crystal	symmetry	case	theory	remark	result	measured
SrZn2Sb2	P-3m1	-1.2% uniaxial strain along [1-100]	DFT-PBEsol	-	atomic volume 26.3 A^3/atom	unstrained SrZn2Sb2 (P-3m1): volume = 27.06 Å³/atom (diffraction)
TlLiO	P63mc	-	MACE-MPA-0+D3(BJ) (machine-learned potential)	-	atomic volume 16.2 A^3/atom	-
MnPdN2	I-42d	-1.2% uniaxial strain along [100]	DFT (r2SCAN)	-	theoretical electronic band gap 0.00 eV	-
PbAg2GeO4	I222	at 4 GPa	DFT-PBEsol	-	average electron effective mass 0.74 m_0	-
Ag3NbSe2Te2	Fmm2	on the lattice of K3NbSe2Te2	DFT (r2SCAN)	-	hole conductivity effective mass (directional harmonic mean) 0.728 m_0	-
orthorhombic TiCaO3	-	-	hybrid DFT (HSE06)	-	theoretical direct band gap 3.952 eV; shear modulus (VRH average) 116.2 GPa; E_VRH 290.6 GPa; Poisson's ratio (Hill) 0.251; aggregate compressional wave velocity VP 9.252 km/s; polycrystalline transverse sound velocity 5.338 km/s	smallest direct gap = 3.5 eV (orthorhombic perovskite, Gamma-Gamma, approximate), shear modulus = 104 GPa (perovskite, isotropic aggregate value), Poisson's ratio = 0.25 (perovskite), longitudinal speed of sound = 8.84 km/s (perovskite, isotropic aggregate), transverse speed of sound = 5.07 km/s (perovskite, isotropic aggregate)
TiTe2	P63mc	-	rev-vdW-DF2	-	atomic volume 27.0 A^3/atom	TiTe2 (P-3m1): volume = 26.76 Å³/atom (diffraction)
HgCaAs	C2/m	-	hybrid DFT (HSE06)	doubtful	theoretical direct band gap 1.089 eV	-
TaRuFeIn	F-43m	on the lattice of TaRuFeAl	DFT-PBEsol	-	C44 163.8 GPa; largest local magnetic moment (spin contribution) 0.000 μ_B; Poisson's ratio (Hill) 0.316; aggregate compressional wave velocity VP 6.221 km/s; polycrystalline transverse sound velocity 3.224 km/s; Debye characteristic temperature from elastic data 451.2 K	-
AgCsS3	C2/c	-	revM06	-	theoretical electronic band gap 3.92 eV	-
InTi2N	R-3m	-	r2SCAN+rVV10	-	atomic volume 14.2 A^3/atom	-
HgCd5O6	C2/m	-	DFT (r2SCAN)	-	atomic volume 13.4 A^3/atom	-
Al3NiFe2	P4/mmm	-	rSCAN	doubtful: it includes the strain energy of another functional's geometry	formation energy from the elements -0.34 eV per atom	-
PtSnHfSe6	P3m1	-	rev-vdW-DF2	-	atomic volume 24.1 A^3/atom	-
CrBaO4	I41/a	external pressure of 10 GPa	DFT-PBEsol	-	atomic volume 13.7 A^3/atom	CrBaO4 (Pnma) at ambient pressure: volume = 15.38 Å³/atom (diffraction)
AlNiPdTi	P-6m2	(10-10) plane strained biaxially by +2%	DFT (r2SCAN)	-	E_strain 9.104 meV atom⁻¹; mean in-plane stress (negative in compression) 4.995 GPa	-
alpha-W	-	-	DFT-PBEsol	-	atomic volume 15.7 A^3/atom	volume = 15.85 Å³/atom (diffraction)
ordered Ta1.5Nb0.5Mo	I4/mmm	I4/mmm atomic arrangement with 67% mixed pairs	DFT (r2SCAN)	-	N(E) within ~0.4 eV of EF 0.971 states/eV per atom; relative energy vs. P4/mmm ordering 11.82 meV atom⁻¹	-
ordered Ti0.5Zr0.5O2	C2/m	uniaxial [001] strain of +1.5%	hybrid DFT (HSE06)	-	threshold energy for strong absorption (10 per micrometer) 5.037 eV; R(589 nm) 12.83 %; refractive index at 589 nm 2.116; extinction coefficient κ (λ = 589 nm) 0.000; refractive index at 193 nm 2.182; extinction coefficient κ (λ = 193 nm) 1.285	Ti0.5Zr0.5O2 (Pbcn): refractive index = 2.2 (film, at 500 nm)
CuLi2Cl3	I4/mmm	-	DFT-PBEsol	-	softest optical mode frequency at q = 0 (negative if unstable) -30.67 1/cm; ε∞ (isotropic average) 4.248; long-wavelength index of refraction (isotropic average) 2.061; signed birefringence (nε − nω) -0.120	-
MoWAs2Br2	P3m1	(0001) plane strained biaxially by -2%	GW (G0W0 from PBEsol)	-	theoretical electronic band gap 0.85 eV	-
CuMn4Ti5	P4/mmm	-	SOGGA	-	N(E) within ~0.2 eV of EF 1.052 states/eV per atom	-
InSeCl	P3m1	-	rev-vdW-DF2	doubtful	hole conductivity effective mass (directional harmonic mean) 0.488 m_0	-
NbTaCr2C4	Cmmm	-	HISS	-	theoretical electronic band gap 0.00 eV	-
BiSnIn2Au	P3m1	(0001) plane strained biaxially by +3%	DFT (r2SCAN)	-	lattice constant a 4.679 Å; c 7.411 Å; calculated density 8.914 g cm⁻³; average nearest-neighbor distance 2.885 Å; shortest Sn–neighbor distance in the first coordination shell 2.958 Å; distance from Sn to its farthest first-shell neighbor 3.367 Å	-
RhCo6Pt	P-6m2	-	BEEF-vdW	-	N(E) within ~0.2 eV of EF 0.751 states/eV per atom; spin polarization near EF -55.30 %; largest local magnetic moment (spin contribution) 1.724 μ_B; MCA energy (positive for easy-axis anisotropy) 0.017 meV atom⁻¹; magnetocrystalline anisotropy energy density (positive for an easy axis) 0.239 MJ/m³; orbital magnetic moment of the most magnetic element 0.070 μ_B	-
Ga3ZnTi2	Cmmm	uniaxial [100] strain of -1.5%	DFT (r2SCAN)	-	distance from Ti to its farthest first-shell neighbor 2.908 Å; mean lateral strain ε_lat 0.423 %	-
Rh12NbHf3	Im-3m	external pressure of 4 GPa	DFT (r2SCAN)	-	N(E) within ~0.4 eV of EF 0.744 states/eV per atom	-
Ga2Se2Te	I41md	+1.5% biaxial strain parallel to (001), zero out-of-plane strain	GW (G0W0 from HSE06)	-	theoretical direct band gap 3.209 eV	-
CoCr8	I4/mmm	(001) plane strained biaxially by +3%	MACE-MPA-0 (machine-learned potential)	-	atomic volume 12.2 A^3/atom	-
Pd5Mn	Amm2	uniaxial [100] strain of -1.5%	MACE-MPA-0 (machine-learned potential)	-	atomic volume 15.4 A^3/atom	-
La2PtAs2	P63/mmc	-1.5% biaxial strain in the (0001) plane	DFT (r2SCAN)	-	N(E) within ~0.2 eV of EF 0.219 states/eV per atom; E_strain 7.551 meV atom⁻¹; mean in-plane stress (negative in compression) -2.935 GPa	-